NaAgBr2 (space group P4/mmm, tetragonal) by HSE06@PBE => calculated band gap 2.26 eV
GeSi2N4 (space group P2_1/m, monoclinic), +1.6% uniaxial strain along [001] by GFN1-xTB (tight binding) => average volume per atom 11.9 Å³ per atom
Na2S (space group P6_3/mmc, hexagonal) by PBEsol+D3(BJ) => average volume per atom 18.4 Å³ per atom; vs measured: Na2S (Fm-3m): volume 23.39 Å³/atom (diffraction)
Bi2Ti2O7 (space group Fd-3m) by mBJ => calculated band gap 3.28 eV; vs measured: band gap 2.8 eV (pyrochlore, approximate)